[r2SCAN] Ba2AgIrO6 (Fm-3m): Curie temperature = 145 K, mean-field estimate of the ordering temperature = 288 K, Weiss temperature θW = 18 K
[G0W0@HSE06] CsCu2I3 (Cmcm), on the r2SCAN+rVV10 structure: theoretical smallest direct gap = 4.13 eV
[r2SCAN] Y2AuAl (Amm2), 197Au nuclear gamma resonance (NGR) spectrum: quadrupolar splitting for Au = 3.45 mm/s, principal EFG component Vzz at the Au site = 32.5 ×10²¹ V/m², EFG asymmetry parameter η at the Au site = 0.03
[r2SCAN + SOC] Fe3Ru (Pmmn): magnetic anisotropy energy density = 0.50 MJ/m³, magnetic anisotropy energy (MAE) = 0.052 meV per magnetic atom
[HSE06 + SOC] HfFeIrAl (F-43m), hole transport: maximum power factor divided by relaxation time at 300 K = 4.9 ×10¹⁰ W/(m K² s), maximum power factor divided by relaxation time at 600 K = 16 ×10¹⁰ W/(m K² s), maximum power factor divided by relaxation time at 900 K = 37 ×10¹⁰ W/(m K² s)
[r2SCAN] Sc2FeAl8 (P4/mmm): antiferromagnetic-to-paramagnetic transition temperature = 576 K, max. magnon speed = 180 km/s
[HSE06 + SOC] BaBi2Nb2O9 (I4/mmm), n-type conduction: peak thermoelectric power factor per relaxation time at 300 K for a thermopower magnitude of 100 μV/K or more = 11 ×10¹⁰ W/(m K² s)
[r2SCAN] HfRhPdAu (Pmmm), neutral vacancy on the Au sublattice (V_Au), Au-rich (remark: ends as Pd on Au's site beside a vacancy of Pd): change in total magnetization = 0.0 Bohr magnetons
[r2SCAN] Sr3Ir4In4 (I-43m): Ir quadrupolar coupling magnitude = 283 MHz, max. NQR freq. (Ir) = 141 MHz
[r2SCAN+rVV10] Ba5Sb2P (Pnma): enthalpy of formation = -1.26 eV/atom
[HSE06 + SOC] Sr3Al2Si2 (Immm), n-type conduction: S at carrier concentration 1e+19 cm⁻³ and T = 300 K = -1 μV/K
[HSE06] Ga4As3N (P-43m), N 1s XPS peak: XPS binding energy referenced to EF = 396.21 eV
[r2SCAN] SrAu2Al5 (Immm): Au quadrupolar coupling magnitude = 26.9 MHz, max. NQR freq. (Au) = 15.3 MHz
[r2SCAN+rVV10] KLiHg2I6 (R-3): principal EFG component Vzz at the Hg site = 52.0 ×10²¹ V/m²
[HSE06] AgCu2PSe4 (I-42m), interstitial H: trap level Et − Ev (+/-) = 0.67 eV, trap depth Ec − Et (+/-) = 0.58 eV
[r2SCAN] K3AuGe4 (Pmmn): principal EFG component Vzz at the Au site = -46.7 ×10²¹ V/m², EFG asymmetry parameter η at the Au site = 0.12, Au quadrupolar coupling magnitude = 618 MHz, max. NQR freq. (Au) = 310 MHz
[HSE06] Ba2CmTiO6 (Fm-3m): theoretical VBM–CBM gap = 0.50 eV
[G0W0@r2SCAN] zircon-type LuVO4 (I41/amd), on the r2SCAN structure: theoretical VBM–CBM gap = 4.90 eV; vs measured: band gap = 3.76 eV (optical absorption)
[r2SCAN with HSE06 band edges] MgGeO3 (Pbca), Al dopant on a Ge site (Al_Ge), site 8c at 0.19 0.03 0.84, in the growth that favours it most: defect formation energy with EF halfway between the VBM and CBM = 1.13 eV
[r2SCAN] SrHg2F8 (I422): Hg quadrupolar coupling magnitude = 194 MHz, max. NQR freq. (Hg) = 101 MHz
[r2SCAN] Zr4IrBi2 (I4/mcm): Ir quadrupolar coupling magnitude = 72.0 MHz, max. NQR freq. (Ir) = 36.0 MHz, EFG asymmetry parameter η at the Bi site = 0.29
[r2SCAN] BaCaRh2N2 (P-4m2): spectral width of the hyperbolic regime = 0.60 eV
[r2SCAN + SOC] ordered Mg0.2Cd0.8Te (I-4m2): intrinsic carrier concentration at 600 K = 7e+13 per cm³
[r2SCAN + SOC] Co3Pt (I4/mmm): mL(Pt) with spins along the c direction = 0.090 Bohr magnetons, Pt orbital magnetic moment (spin quantization axis along a) = 0.096 Bohr magnetons
[r2SCAN + SOC] ordered Bi2Te1.5Se1.5 (Cm), hole transport (remark: The undoped crystal's own electrons and holes change the coefficient by 10 μV/K or more up to 10¹⁸ per cm³ at 300 K, up to 10¹⁹ at 600 K and up to 10²⁰ at 900 K, and the second set's often at heavier doping and lower temperature too. Those values, of which some even have their sign reversed, hang on the gap, and on giving electrons and holes the same relaxation time. r2SCAN usually makes a gap too narrow. HSE06 gives these bands a gap of 0.21 eV): S at carrier concentration 1e+18 cm⁻³ and T = 900 K = -10 μV/K, S at carrier concentration 1e+19 cm⁻³ and T = 900 K = 31 μV/K
[r2SCAN] Gd3AuO6 (P-1), 197Au nuclear gamma resonance (NGR) spectrum: quadrupolar splitting for Au = 1.46 mm/s, principal EFG component Vzz at the Au site = 13.3 ×10²¹ V/m², EFG asymmetry parameter η at the Au site = 0.48
[MS2] rock-salt SnTe (Fm-3m): TO(Γ) frequency = 29.2 cm^-1; vs measured: zone-centre TO phonon = 3.2 meV (rock salt, 4 K)
[r2SCAN] Rb3BiF7 (Cm): hull distance = 43 meV per atom, atomization energy per atom = 3.65 eV/atom, theoretical density = 4.41 g/cc, heat of formation with spin-orbit effects included = -2.625 eV/atom
[r2SCAN+rVV10] (O2)RhF6 (P-1): resistivity–mean free path product along the worst axis = 450 ×10⁻¹⁶ Ω m², spin polarization P of the electric current = -100 %
[r2SCAN with HSE06 band edges] BaSn2O3 (C2/c), La dopant on a Ba site (La_Ba), in the growth that favours it most (remark: further charges may be stable): E_f(q = +1, EF = E_VBM) = -0.27 eV, E_f(q = 0, EF = E_VBM) = 1.35 eV
[HSE06] B6As (R-3m), vacancy on the As sublattice (V_As): trap level Et − Ev (+/0) = 1.60 eV, trap depth Ec − Et (+/0) = 1.81 eV, trap level Et − Ev (0/-) = 2.62 eV, trap depth Ec − Et (0/-) = 0.79 eV, trap level Et − Ev (-/2-) = 3.10 eV, trap depth Ec − Et (-/2-) = 0.30 eV
[r2SCAN] RhIr (P4/mmm), 193Ir nuclear gamma resonance (NGR) spectrum: quadrupolar splitting for Ir = 0.27 mm/s, principal EFG component Vzz at the Ir site = 1.75 ×10²¹ V/m², EFG asymmetry parameter η at the Ir site = 0.00